DFT results

With OFR2, we obtain for CeTl2P2S7 in P21/c, #14 a V/N of 25.5 A^3/atom. In experiments on it, the volume is 25.06 Å³/atom (175 K, diffraction).
With BLYP, we obtain for Bi4Si3O12 in I-43d a formation energy of -2.05 eV atom⁻¹.
With DFT (PBE), we obtain for NaI in Fm-3m a formation energy of -1.28 eV atom⁻¹. In experiments on it, the formation enthalpy is -1.49 eV/atom (298 K).
Calculations on AgGdGe in P-62m, #189 with B3LYP yield a Debye temp. of 275 K.
With r2SCAN0, we obtain for fluorite CdF2 in Fm-3m an a-axis length of 5.360 Å. In the lab, it shows a = 5.388 Å (cubic).
With revPBE+D3, we obtain for Sr(NO3)2 (strontium nitrate) in Pa-3, #205 an εs of 6.7. When Sr(NO3)2 (Pa-3) is measured, the static permittivity is 5.33 (powder, 292 K, radio-frequency dielectric measurement).
With r2SCAN meta-GGA, we obtain for CoGa2O4 (cobalt gallate) in Imma, #74 a V/N of 10.2 A^3/atom.
Calculations on AlCl3 in C2/m with MACE-MPA-0 (a learned potential that was trained on PBE), at its own relaxed structure and not DFT's yield a V/N of 25.6 A^3/atom. In experiments on AlCl3 (C2/m), the volume is 22.09 Å³/atom (diffraction).
With DFT (PBEsol), we obtain for tetragonal yttrium phosphate (remark: the highest of several in any direction) a zone-center LO phonon frequency of 1159 1/cm.
With r2SCAN+D3, we obtain for tetragonal silver gallium sulfide an a-axis length of 5.731 Å and a c-axis lattice parameter of 10.308 Å. In experiments on AgGaS2 (I-42d), a = 5.757, c = 10.304 Å (chalcopyrite).
With revPBE+D3, we obtain for Ba4Ru3O10 in Cmce a calculated smallest valence-to-conduction band separation at the same k-point of 0.18 eV.
Calculations on chalcopyrite copper aluminum ditelluride with DFT (PBEsol) yield an a-axis length of 5.994 Å and a c-axis lattice parameter of 11.948 Å. In experiments on it, a = 5.976, c = 11.8 Å (chalcopyrite, 298 K).